LDA gives a P_{Se} center (site 3 of 4) in In8SSe4Te3 (P3m1, trigonal) (1 in 12) (remark: doubtful: it includes the strain energy of another functional's geometry) a ΔE_sub of 1.50 eV. revTPSS predicts that a V_{Si}× center (site 3 of 4) in GeSi4Sn3 (P3m1, trigonal) (32-atom cell, from the pure elements) (remark: doubtful: it includes the strain energy of another functional's geometry) has a formation energy E_f of 1.51 eV. BEEF-vdW predicts that a (100) film of LaPdGaAl2 (about 9 Å thick ({100} on the underlying tetragonal axes)) has a DOS near EF (about ±0.2 eV) of 0.670 states/eV per atom. r²SCAN+rVV10 predicts that a neutral Fr vacancy in FrNiBr3 (P63/mmc) (30-atom cell, from the pure elements) (remark: doubtful: it includes the strain energy of another functional's geometry) has a formation energy E_f of 5.14 eV. LDA gives an AcHO(10-10) slab (R-3m, rhombohedral) (4.8 Å film) an electron affinity χ of 2.40 eV. HSE06 gives an AlPdPt2Ti3Zn2(010) slab (Amm2, orthorhombic) (12.8 Å film) a calculated energy gap of 0.00 eV. r²SCAN+rVV10 gives a Mn_{Ge} center in quartz-type GeO2 (1 in 9) a net spin magnetic moment per cell of 3 Bohr magnetons and a highest spin magnetic moment among all atomic sites of 2.428 Bohr magnetons. r²SCAN+SOC gives Cu2HfSc3 (P4/mmm, tetragonal) (remark: doubtful: it includes the strain energy of another functional's geometry) a formation enthalpy of -0.17 eV/atom. rev-vdW-DF2 predicts that Ge2PbSr2 (Cmmm, orthorhombic) (remark: doubtful: it includes the strain energy of another functional's geometry) has a formation enthalpy of -0.55 eV/atom. r²SCAN gives an In_{Sn} center in Ba3NSn (Pm-3m, cubic) (1 in 8) a ΔE_sub of 0.80 eV. OFR2 gives AgAuCuI4 (C2, monoclinic) (remark: doubtful: it includes the strain energy of another functional's geometry) an energy of mixing ΔE_mix (reference states: AgCu2I4 and AgAu2I4, both in space group I-4) of -2.923 meV per atom. HSEsol gives Zn substituting for Cu in Cu2CrGaO4 (C2/m) (1 in 8) a calculated widest gap in the density of states around EF of 1.693 eV, a calculated energy gap between occupied and unoccupied states of 0.781 eV, a net spin magnetic moment per cell of 1 Bohr magnetons and a highest spin magnetic moment among all atomic sites of 2.592 Bohr magnetons. In experiments on CuGa0.5Cr0.5O2 (alloy, rhombohedral delafossite, R-3m), the optical gap is 3.2 eV (film, 10 K, UV-Vis transmittance). optB86b-vdW+U predicts that a Co_{Mg} center in Mg2N3P (Cmc21, orthorhombic) (1 in 12) has a net spin magnetic moment per cell of 3 Bohr magnetons and a highest spin magnetic moment among all atomic sites of 2.675 Bohr magnetons. LAK gives a V_{Cd}× center (site 2 of 3) in Cd3MgSe4 (P3m1, trigonal) (32-atom cell) (remark: doubtful: the moment doesn't fit the electron count, so bands are partly filled on this k-mesh) a calculated widest gap in the density of states around EF of 1.604 eV and a calculated energy gap between occupied and unoccupied states of 0.000 eV. PBEsol predicts that a (110)-oriented film of CaMg3Sr2 (about 9 Å thick (on the ordered crystal's own axes), with Na for the outermost Ca) has a DOS near EF (about ±0.2 eV) of 0.909 states/eV per atom. PBEsol gives the (101) surface of Zr2TiGa2 (P4/mbm) (5.0 Å film) an average nearest-neighbor distance of 2.682 Å, a film thickness measured between the outermost atomic centers of 3.915 Å and a shortest interatomic contact of 2.598 Å.